HSE06 run on WAu2Ag (P4/mmm, #123) finished: density of electronic states g(E) within roughly 0.2 eV on either side of the Fermi level = 0.389 states/eV per atom, ⟨v_F⟩ = 5.694 10⁵ m/s, Hill shear modulus = 48.81 GPa, modulus of elasticity (Hill average) = 133.2 GPa, elastic constant C11 = 263.9 GPa, elastic constant C12 = 97.72 GPa
HSE06 run on calcium indium oxide (CaIn2O4) (P21/m, #11) finished: electron effective mass = 0.33 mₑ
r2SCAN+D3(BJ) run on W2Ti2S7Se (P3m1, #156) finished: lowest ω_opt(Γ) (< 0 if imaginary) = 15.09 cm-1
PET-OMAD-S (machine-learned potential) run on Cs2AgAuTiS4 (C222) finished: average volume per atom = 26.4 Å³ per atom
rev-vdW-DF2 run on Fe5Ni (P4/mmm) (remark: not the ground state) finished: magnetic moment per atom = 2.13 μB/atom
PET-OMat-S (machine-learned potential) run on ordered AlAs0.25Sb0.75 (P3m1, #156) finished: ΔE_f = -0.20 eV/atom
HSE06 run on BaSrNb2O6 (Fm-3m, #225), at 7.5 GPa finished: average volume per atom = 12.8 Å³ per atom
PBEsol run on rutile tin(IV) oxide (P42/mnm, #136), +1.2% uniaxial strain along [100] (remark: without LO-TO splitting) finished: maximum zone-center phonon frequency (no LO-TO splitting) = 729 cm-1 [experimental value: unstrained SnO2 (rutile, P42/mnm): highest zone-centre phonon 779.2 cm⁻¹ (powder, Raman)]
r2SCAN+D3(BJ) run on Cd4Al2PNO4 (Cm, #8) finished: average volume per atom = 15.2 Å³ per atom
PBEsol run on IrPt4Al5 (P4/m, #83) (remark: without LO-TO splitting) finished: maximum zone-center phonon frequency (no LO-TO splitting) = 359 cm-1
HSE06 run on 1T-palladium disulfide (P-3m1, #164) finished: theoretical bandgap energy = 0.00 eV [experimental value: PdS2 (Pbca): band gap 0.7 eV]
r2SCAN+SOC run on SrAuSF (P4/nmm) finished: electron effective mass = 0.34 mₑ
HISS run on NbNi2Si3 (P-4m2), on the lattice of VNi2Si3 finished: lowest ω_opt(Γ) (< 0 if imaginary) = 162.9 cm-1
GW (G0W0@PBE) run on ZrSSe (P21/m), -0.75% biaxial strain in the (100) plane finished: theoretical bandgap energy = 1.22 eV [experimental value: ZrSSe (P-3m1): band gap 1.46 eV (single crystal, n-type, approximate)]
r²SCAN run on MgZnHfTiN4 (P2/m), -1.2% biaxial strain in the (001) plane finished: average volume per atom = 10.3 Å³ per atom
N12 run on InNiF6 (R-3, #148), +1.5% uniaxial strain along [0001] finished: theoretical bandgap energy = 0.00 eV
r²SCAN run on BaMg2SeS2 (Immm), +3% uniaxial strain along [001], other dimensions held finished: lowest ω_opt(Γ) (< 0 if imaginary) = 49.41 cm-1, mean electronic dielectric constant ε_∞ = 4.795, directionally averaged long-wavelength refractive index = 2.190
SOGGA11 run on Na3IF2 (P-3m1, #164) finished: ΔE_f = -1.94 eV/atom
r²SCAN run on AuCu4Ag (F-43m, #216) finished: density of electronic states g(E) within roughly 0.2 eV on either side of the Fermi level = 0.310 states/eV per atom
r²SCAN run on indium monochloride (InCl) (Cmcm, #63) (remark: doubtful: it includes the strain energy of another functional's geometry) finished: ΔE_f = -0.96 eV/atom [experimental value: InCl (P213): formation enthalpy -44.6 kcal/mol (single crystal, 298 K)]
PBEsol run on LiZrIrSn (F-43m, #216) finished: hole eff. mass (directional harmonic avg.) = 0.663 mₑ, Hill shear modulus = 79.03 GPa, modulus of elasticity (Hill average) = 202.1 GPa, elastic constant C11 = 220.7 GPa, elastic constant C12 = 118.0 GPa
PBEsol+U run on Cu3VSSe3 (R3m, #160) finished: theoretical direct gap E_g,dir = 1.450 eV
r²SCAN run on V2MoRe (F-43m, #216) finished: density of electronic states g(E) within roughly 0.2 eV on either side of the Fermi level = 0.460 states/eV per atom, ⟨v_F⟩ = 5.870 10⁵ m/s
SevenNet-l3i5 (machine-learned potential) run on SrScZn2Ga2 (P-3m1, #164) (remark: without LO-TO splitting) finished: maximum zone-center phonon frequency (no LO-TO splitting) = 193 cm-1
LDA run on hafnium trisulphide (HfS3) (P21/m, #11), -3% uniaxial strain along [010] finished: theoretical direct gap E_g,dir = 0.749 eV [experimental value: HfS3 (monoclinic ZrSe3-type, P21/m): smallest direct gap 2.3 eV (nanostructure, UV-vis-NIR absorption)]
SevenNet-l3i5 (machine-learned potential) run on Mg2Zn2SnWO8 (C2/m, #12) finished: bulk modulus B = 130 GPa
PBEsol run on KAcTe2 (R-3m, #166) finished: highest zone-center phonon frequency of the computed cell = 126.5 cm-1
HSE06 run on Ba2TiSnS6 (Fm-3m, #225) finished: lowest ω_opt(Γ) (< 0 if imaginary) = -127.2 cm-1
MACE-MPA-0 (machine-learned potential) run on Hf2TaW2N5 (P3m1, #156) finished: bulk modulus B = 298 GPa
r²SCAN run on W3Mn (Cmmm) finished: density = 16.63 g/cm³, ⟨d_NN⟩ = 2.647 angstrom, unit-cell parameter a = 3.168 angstrom, lattice parameter b = 4.403 angstrom, c-axis length = 8.682 angstrom, mean bond length between the Mn site and its 14 nearest neighbours = 2.846 angstrom
PBEsol run on Ni9CuAg2 (C2/m, #12) (remark: doubtful: it relaxed to a cell whose proportions differ from the given one's by over 8%) finished: average volume per atom = 11.6 Å³ per atom
r2SCAN0 run on Mg2Cd3SSe4 (R3m, #160), +1.5% biaxial strain in the (0001) plane, other dimensions held finished: theoretical bandgap energy = 2.93 eV